First-principles data

## sodium scandium indium chloride (NaScIn2Cl6) (No. 146)
DFT-r2SCAN results
lattice constant a: 7.336 Å
lattice constant c: 17.64 Å
density: 3.092 g/cm³
mean distance to the nearest neighbour: 2.656 Å

## cesium potassium gold antimonide (Cs3K2AuSb2) (No. 166), +2.4% biaxial strain in the (0001) plane
DFT-r2SCAN results
lattice constant a: 6.400 Å
lattice constant c: 29.20 Å
density: 4.412 g/cm³
mean distance to the nearest neighbour: 3.334 Å
shortest distance from K to its first shell of neighbours: 3.577 Å
longest distance from K to its first shell of neighbours: 3.944 Å

## aluminum niobium oxide (AlNbO4) (No. 119)
DFT-HSE06 results
lattice constant a: 3.792 Å
lattice constant c: 9.458 Å
density: 4.492 g/cm³
mean distance to the nearest neighbour: 1.925 Å

## Ti6Zr3CN2 (No. 12), +1.6% biaxial strain in the (001) plane
DFT-r2SCAN results
lattice constant a: 7.833 Å
lattice constant b: 8.710 Å
lattice constant c: 5.547 Å
density: 5.287 g/cm³
mean distance to the nearest neighbour: 2.136 Å
shortest distance from C to its first shell of neighbours: 2.089 Å

## aluminum selenide (Al2Se5) (No. 87), +1% biaxial strain in the (001) plane
DFT-r2SCAN results
lattice constant a: 7.503 Å
lattice constant c: 6.384 Å
density: 4.147 g/cm³
mean distance to the nearest neighbour: 2.454 Å
shortest distance from Al to its first shell of neighbours: 2.416 Å
longest distance from Al to its first shell of neighbours: 2.416 Å

## strontium selenide (Sr2Se3) (No. 109), at 3 GPa
DFT-HSE06 results
lattice constant a: 5.793 Å
lattice constant c: 15.78 Å
density: 5.169 g/cm³
mean distance to the nearest neighbour: 2.756 Å
shortest distance from Se to its first shell of neighbours: 2.380 Å
longest distance from Se to its first shell of neighbours: 3.158 Å

## N2S3O2 (No. 15), at 4 GPa
r²SCAN+D3(BJ) results
lattice constant a: 15.64 Å
lattice constant b: 4.290 Å
lattice constant c: 5.956 Å
density: 2.620 g/cm³
mean distance to the nearest neighbour: 1.513 Å
shortest distance from S to its first shell of neighbours: 1.471 Å
observed: N2S3O2 (C2/c): a = 16.329, b = 4.518 Å (X-ray structure determination, on the paper's own axes)

## V2Ru3Zn (P4/mmm), -0.8% uniaxial strain along [001]
DFT-r2SCAN results
lattice constant a: 2.998 Å
lattice constant c: 8.891 Å
density: 9.779 g/cm³
mean distance to the nearest neighbour: 2.542 Å
shortest distance from Zn to its first shell of neighbours: 2.640 Å
longest distance from Zn to its first shell of neighbours: 2.998 Å